Computed values

| formula | space group | system | theory | remark | result | measured |
|---|---|---|---|---|---|---|
| ordered In₂S₀.₅Se₂.₅ | C2/m | - | PBEsol | - | calculated energy band gap 0.00 eV | - |
| CuGaSe₂ | P4₂/m | - | PBEsol | - | mean atomic volume 26.1 A^3/atom | CuGaSe2 (I-42d): volume 21.76 Å³/atom (293 K, diffraction) |
| Pb₅HgSe₃Te₃ | P3m1 | - | LDA | doubtful: it includes the strain energy of another functional's geometry | formation enthalpy -0.35 eV/atom | - |
| Rh₄CoSi₂ | R-3m | 120° spiral magnetic order | HSE12s | doubtful | relative energy vs. the run started with all spins parallel -42.71 meV per Co atom | - |
| Mg3P2O8 | Cmce | -2% biaxial strain in the (001) plane | r2SCAN | - | conduction-band effective mass 0.45 m₀ | - |
| TiNb₆In | Amm2 | P = 4.5 GPa | r2SCAN | - | maximum first-shell bond length around titanium 3.420 Å; relative volume change -2.718 % | - |
| Pt₄CuAl₃ | Pmmm | P = 1.5 GPa | PBEsol | - | unit-cell edge length a 3.545 Å; b-axis lattice constant 3.951 Å; c-axis lattice parameter 7.896 Å; theoretical density 13.88 g/cm3; ⟨dNN⟩ 2.619 Å; mean distance between the Pt site and its first-shell neighbors 2.714 Å | - |
| ordered Cs₀.₅Rb₁.₅Cd₂OTe₂ | P1 | - | PBEsol | - | directional harmonic mean hole mass ⟨1/mh*⟩⁻¹ 0.453 m₀ | - |
| Zr3InN2 | P63/mmc | at 12 GPa | r2SCAN | - | mean atomic volume 14.7 A^3/atom | - |
| PbGa₂ | I4/mmm | - | BEEF-vdW | - | near-Fermi-level density of states (DOS, window half-width ≈ 0.2 eV) 0.503 states/eV per atom | - |
| TaCu₂Al | P6₃/mmc | - | EAM (force field) | - | GH 19.38 GPa; VRH-averaged elastic modulus E 54.37 GPa; C11 110.7 GPa; C12 91.61 GPa; C13 66.37 GPa; C33 178.0 GPa | - |
| C₄H₄TlI₃N₂ | P-1 | uniaxially strained by +0.75% along [010] | HSE06+D3(BJ) | - | calculated energy band gap 2.91 eV | - |
| La₂Pd | R-3m | - | LDA | - | near-Fermi-level density of states (DOS, window half-width ≈ 0.2 eV) 1.265 states/eV per atom; Fermi-surface average of vF 3.545 10⁵ m/s | - |
| C16H12N2O8PtS4 | P-1 | at 2 GPa | r2SCAN+rVV10 | - | mean atomic volume 10.1 A^3/atom | C16H12N2O8PtS4 (P-1) at ambient pressure: volume 11.49 Å³/atom (173 K, diffraction) |
| SrNbSe₃ | Pm-3m | - | MACE-MPA-0 (machine-learned potential) | - | mean atomic volume 26.2 A^3/atom | - |
| C₁₆H₄Cl₄N₄ | P-1 | - | HSE06+D3 | - | unit-cell edge length a 5.845 Å; b-axis lattice constant 6.168 Å; c-axis lattice parameter 10.66 Å; theoretical density 1.775 g/cm3; ⟨dNN⟩ 1.314 Å | - |